crystal, space group, system, functional, remark, result, observed
intermetallic CoAg₂Cu, Pmm2, "Mn replacing Cu (Mn_Cu), x_Mn = 12.5%", r2SCAN+rVV10, -, largest spin moment on one atom 4.138 μB, -
CaCuPtO4, Imma, -, LDA+U, -, largest spin moment on one atom 0.610 μB, -
Ni3V2O8, Cmce, -, r2SCAN+rVV10, -, largest spin moment on one atom 1.635 μB, "ordered moment = 2.4 μB (single crystal, for Ni, 0.1 K, single-crystal neutron diffraction)"
beta-Co₂As₂O₇, -, "(110) surface, thickness t = 5.0 Å", HISS, -, largest spin moment on one atom 2.694 μB, -
Cs2MnCl4, C2/m, -, GGA-PBEsol, -, largest spin moment on one atom 4.337 μB, "Cs2MnCl4 (α (low-temperature, K2NiF4 type), I4/mmm): ordered moment = 4.9 μB (for Mn, 4.2 K, neutron diffraction)"
Cr1 O5 P1 Zn1, P1̄, -, r2SCAN+rVV10, -, largest spin moment on one atom 2.470 μB, -
Cr2 O6 Te1, P4₂/mnm, "(001) surface, thickness t = 9.1 Å", HSE, -, largest spin moment on one atom 2.584 μB, -
francium cadmium chloride (FrCdCl₃), Pm3̄m, "Li replacing Cd (Li_Cd), substituted fraction x = 1/8", r²SCAN, -, largest spin moment on one atom 0.047 μB, -
Ge1 O4 Sr2, P2₁/c, "Bi replacing Sr (Bi_Sr) (8-fold site), substituted fraction x = 1/8", DD-RSH-CAM, "doubtful: differences from other cells or methods may come from unequal k-meshes, smearings or other settings", largest spin moment on one atom 0.203 μB, -
rubidium manganese selenide (Rb₂Mn₃Se₄), Ibam, -, TM, not the ground state, largest spin moment on one atom 4.350 μB, -
sodium lithium neptunium oxide (Na₂Li₂NpO₅), Cm, "(010) surface, thickness t = 9.0 Å", r²SCAN, -, largest spin moment on one atom 1.270 μB, -
vanadium manganese bromide (V₂MnBr₆), C2/m, "2D slab, layer number N = 1", rVV10, not the ground state, largest spin moment on one atom 4.539 μB, -
copper cobalt tin selenide (Cu₂CoSnSe₄), I4̄2m, -, PBEsol+SOC, -, "largest spin moment on one atom 2.005 μB; largest orbital moment on one atom, in size 0.183 μB", -
Li2FeCoO4, Imm2, -, GGA-PBEsol, -, largest spin moment on one atom 0.920 μB, -
calcium manganese selenide (Ca₅MnSe₆), C2/m, -, r²SCAN, -, largest spin moment on one atom 4.635 μB, -
Cl1 K1 Mo1 O5 P1, P4/nmm, -, r2SCAN+SOC, -, "largest spin moment on one atom 0.885 μB; largest orbital moment on one atom, in size 0.030 μB", "Cl1 K1 Mo1 O5 P1 (C2/m): ordered moment = 0.54 μB (for Mo, 1.5 K, neutron powder diffraction)"
antifluorite Li₆CoO₄, -, -, PBEsol+SOC, -, "largest spin moment on one atom 2.416 μB; largest orbital moment on one atom, in size 0.190 μB", -
O4 Sr1 Te1, I4₁/a, "neutral Te vacancy defect (Vac_Te), supercell size: 24 atoms", r²SCAN, doubtful: two programs disagree under PBEsol, largest spin moment on one atom 1.313 μB, -
Cu2WO5, C2/m, "S substituting for O (4-fold site), 1 in 20", r²SCAN, -, largest spin moment on one atom 0.703 μB, -
gadolinium zirconium oxide (Gd₂ZrO₅), Cmcm, "(001) surface, thickness t = 5.4 Å", HSE, -, largest spin moment on one atom 6.867 μB, -
calcium ruthenium copper oxide (Ca₂RuCuO₆), R3, -, PBEsol+SOC, -, "largest spin moment on one atom 1.087 μB; largest orbital moment on one atom, in size 0.049 μB", -
ilmenite NiTiO3, R-3, "Au substituting for Ti, 1 in 8", mTASK, -, largest spin moment on one atom 1.727 μB, -
lithium cerium bismuth arsenide (Li₆Ce₂BiAs₃), Cm, -, GGA-PBEsol, -, largest spin moment on one atom 0.864 μB; energy of mixing from Li3CeAs2 and Li3CeBi2 in the P-3m1 structure 21.56 meV/atom; density of states within about 0.4 eV of the Fermi level 1.620 states/eV per atom; spin polarisation near the Fermi level 71.21 %, -
barium manganese platinum oxide (BaMnPtO₆), P312, "(112̄0) surface, thickness t = 7.7 Å", HISS, -, largest spin moment on one atom 2.790 μB, -
manganese cobalt oxide (MnCoO₄), Imma, -, HSE, -, largest spin moment on one atom 2.797 μB, -
TlMnSbI6, P312, "neutral I vacancy, 27-atom cell", SCAN0, -, largest spin moment on one atom 4.595 μB, -
B7 Cl1 Fe3 O13, R3c, -, r²SCAN, -, largest spin moment on one atom 3.503 μB, -
thallium chromium vanadium iodide (TlCrVI₆), P312, "(112̄0) surface, thickness t = 10.6 Å", GGA-PBEsol, -, largest spin moment on one atom 3.421 μB, -
WAlO4, C2/m, "Co substituting for Al, 25% Co", vdW-DF2, -, largest spin moment on one atom 0.000 μB, -
Ti2ZrMoTe8, P2/m, "sheet, 2 layers", HISS, not the ground state, largest spin moment on one atom 2.355 μB, -
titanium manganese oxide (TiMnO₄), I4̄m2, "(100) surface, thickness t = 3.7 Å", GGA-PBEsol, -, largest spin moment on one atom 2.225 μB, -
Ca2Ta2O7, C2/m, "Mo substituting for Ta, 1 in 6", GGA-PBEsol, doubtful: two programs disagree under PBEsol, largest spin moment on one atom 0.468 μB, -